Simulation summary

At the rev-vdW-DF2 level, Sr4V2O4(Se2O5)(SeO3)4 in Fdd2 shows a lattice constant a of 12.181 Å, a lattice constant b of 25.122 Å and a lattice constant c of 12.795 Å. Experimentally, it has a = 12.158, b = 25.161 Å (single crystal, 296 K, single-crystal X-ray diffraction, on the paper's own axes).
According to MS2, marcasite chromium diantimonide has a lattice constant a of 5.973 Å, a lattice constant b of 6.871 Å and a lattice constant c of 3.289 Å. When CrSb2 (Pnnm) is measured, a = 6.027, b = 6.874, c = 3.272 Å (diffraction, on the paper's own axes).
At the r2SCAN+D3 level, perovskite potassium trifluoronickelate shows a lattice constant a of 3.982 Å. When it is measured, a = 4.013 Å (perovskite, cubic or pseudocubic cell).
At the r2SCANh level, CCoTS (Cu2CoSnS4) in I-42m shows a lattice constant a of 5.385 Å and a lattice constant c of 10.777 Å. In the lab, it shows a = 5.402 Å (tetragonal).
At the rVV10 level, B2 GdRh shows a lattice constant a of 3.483 Å. Experimentally, it has a = 3.44 Å (CsCl type).
At the optB88-vdW level, LaNiO2 in P4/mmm shows a lattice constant a of 3.956 Å and a lattice constant c of 3.371 Å. Experimentally, it has a = 3.958, c = 3.363 Å (infinite-layer tetragonal, 300 K, powder XRD).
According to PBE0, CePO4 in P21/c has a lattice constant a of 6.464 Å, a lattice constant b of 7.049 Å, a lattice constant c of 8.202 Å and a cell angle β of 125.94 degrees. When it is measured, b = 7.025 Å (powder X-ray diffraction, on the paper's own axes).
According to r2SCAN+D4, Ba2YCu3O7 in Pmmm has a lattice constant a of 3.810 Å, a lattice constant b of 3.862 Å and a lattice constant c of 11.590 Å. Measurements on it find a = 3.813, b = 3.881, c = 11.63 Å (diffraction, on the paper's own axes).
According to revPBE, half-Heusler HfPdSn in F-43m has a lattice constant a of 6.400 Å. Experimentally, it has a = 6.299 Å (diffraction).
According to hybrid DFT (HSE06), Pb4Ga4GeS12 in P-421c has a lattice constant a of 12.848 Å and a lattice constant c of 6.264 Å. In experiments on Pb4Ga4GeS12 (P-421c), a = 12.673, c = 6.128 Å (tetragonal).
According to vdW-DF-cx, Co3O4 in Fd-3m has a lattice constant a of 8.013 Å. In experiments on it, a = 8.09 Å (H1_1 (spinel type), diffraction).
According to r2SCAN+D4, LuCo3 in R-3m has a lattice constant a of 4.952 Å and a lattice constant c of 23.547 Å. In the lab, LuCo3 (R-3m) shows a = 4.955, c = 24.101 Å (PuNi3 type, X-ray diffraction).
According to DFT (LDA), A15 vanadium-gallium has a lattice constant a of 4.672 Å. In experiments on V3Ga (Pm-3n), a = 4.816 Å (A15).
According to BEEF-vdW, hexagonal La2O3 in P-3m1 has a lattice constant a of 3.951 Å and a lattice constant c of 6.237 Å. Measurements on La2O3 (P-3m1) find a = 3.938, c = 6.136 Å (hexagonal).
At the PBE+D3 level, Ni3P in I-4 shows a lattice constant a of 8.851 Å and a lattice constant c of 4.332 Å. In experiments on it, a = 8.955, c = 4.387 Å (powder X-ray diffraction).
According to r2SCAN+rVV10, hexaindium heptasulfide (In6S7) in P21/m has a lattice constant a of 9.108 Å, a lattice constant b of 3.886 Å, a lattice constant c of 17.190 Å and a cell angle β of 101.79 degrees. As measured, it has a = 9.088 Å (on the paper's own axes).